Computed values

- BaZnGa intermetallic (space group Pnma, No. 62): PET-MAD-S 1.6 (machine-learned potential) (remark: without LO-TO splitting) ω_max(Γ) 145 cm-1
- α-OsP4, Mn_Os, 1 out of 6: r2SCAN cell length a 4.690 angstrom, unit-cell parameter b 4.687 angstrom, c-axis length 7.119 angstrom, ⟨d_NN⟩ (dopant site, 6-fold coordination) 2.365 angstrom, volume change per atom -0.561 %
- indium sulfide (In2S) (space group P31m, No. 157), (10-10) slab, thickness t = 5.7 Å: HSE06 calculated E_g^dir 0.881 eV
- β′-MoO3: r2SCAN cell length a 7.189 angstrom, unit-cell parameter b 7.627 angstrom, c-axis length 10.54 angstrom, lattice angle β of the conventional cell 132.0 deg [experimental value: a = 7.425 Å (neutron powder diffraction, on the paper's own axes)]
- strontium tin oxide (SrSnO3) (space group Imma, No. 74), W_Sn, 1 out of 6: r²SCAN+D3(BJ)-ATM (remark: doubtful: differences from other cells or methods may come from unequal k-meshes, smearings or other settings) largest local magnetic moment (spin contribution) 1.031 Bohr magnetons
- PdCuAsO(100) surface (space group P4/nmm, No. 129), thickness t = 3.9 Å: HSE06 calculated band gap E_g 0.00 eV
- ordered Mg0.4Cd0.6S0.2Te0.8(11-20) surface (space group R3m, No. 160), thickness t = 8.9 Å: TM conduction band minimum below the vacuum level 3.55 eV
- Hf2Ga2Al intermetallic (space group Fdd2, No. 43): PET-OMAD-S (machine-learned potential) volume 17.3 Å^3/atom
- Sc2SbSe (space group P-6m2, No. 187), As_Sb, 1 out of 12: r2SCAN density of states N(E) averaged over approximately E_F ± 0.4 eV 0.469 states/eV per atom
- Ta2Pt4Ni3 intermetallic (space group C2/m, No. 12), (001) slab, thickness t = 7.5 Å: PBEsol density of states N(E) averaged over approximately E_F ± 0.2 eV 0.985 states/eV per atom
- Ti2Co intermetallic, film, in (001) orientation,, approx. thickness: 10 Å, orientation: {100} (parent cubic basis): PBEsol+SOC magnetic moment per atom 0.04 μB per atom
- TaIr5 (space group Cmmm), (010) surface, 5.8 Å film: PBEsol surface energy 3.00 J m⁻²
- K6H4ClF (space group C2/m): PBEsol static ε_r 8.4
- zinc tin arsenide (Zn2SnAs3) (space group Cc, No. 9), (010) slab, thickness t = 6.1 Å: r2SCAN surface energy 0.77 J m⁻²
- scheelite-type ScVO4(001) surface (space group I4_1/a, No. 88), thickness t = 5.3 Å: SevenNet-0+D3(BJ) (machine-learned potential) surface energy 0.69 J m⁻²
- titanium arsenide (TiAs) (space group P2_13, No. 198), (001) slab, thickness t = 5.0 Å: r2SCAN density of states N(E) averaged over approximately E_F ± 0.4 eV 0.613 states/eV per atom
- barium nickel oxide (BaNi4O8) (space group R-3m, No. 166), Mn_Ni (site 1 of 2), 1 out of 8: HSE06 (remark: doubtful: it includes the strain energy of another functional's geometry) energy of substitution -4.00 eV
- MnFe4Pt2Ni3 intermetallic (space group P4mm, No. 99): PET-OMat-S (machine-learned potential) bulk modulus 66 GPa
- strontium nickel oxide (SrNiO3) (space group P6_3mc, No. 186), (10-10) slab, thickness t = 18.5 Å: LDA+U conduction band minimum below the vacuum level 2.87 eV
- cubic perovskite BaNbO3: r²SCAN+D3(BJ)-ATM (remark: doubtful) density of states N(E) averaged over approximately E_F ± 0.4 eV 0.288 states/eV per atom
- tantalum niobium silicide (TaNbSi) (space group Fmmm, No. 69): PBEsol lowest ω_opt(Γ) (< 0 if imaginary) 111.5 cm-1
- gold indium telluride (AuInTe2), Te_In[0] in a sheet, periodic cell with 32 atoms: PBEsol net spin magnetic moment per cell 1 Bohr magnetons, largest local magnetic moment (spin contribution) 0.333 Bohr magnetons
- calcium manganese oxide (Ca2MnO4) (space group Pbam, No. 55): MACE-MPA-0 (machine-learned potential) G_H 66.03 GPa, Hill-averaged Young's modulus 168.4 GPa, Poisson's ratio from the Hill-averaged bulk and shear moduli 0.275, speed of sound (longitudinal, polycrystalline) 7.382 km s⁻¹, transverse wave speed c_T in a polycrystalline solid 4.113 km s⁻¹, elastic-constant Debye temperature T_D 593.9 K
- BaSrMgIn intermetallic (space group F-43m, No. 216), (110) slab, thickness t = 5.8 Å: PBEsol density of states N(E) averaged over approximately E_F ± 0.2 eV 0.961 states/eV per atom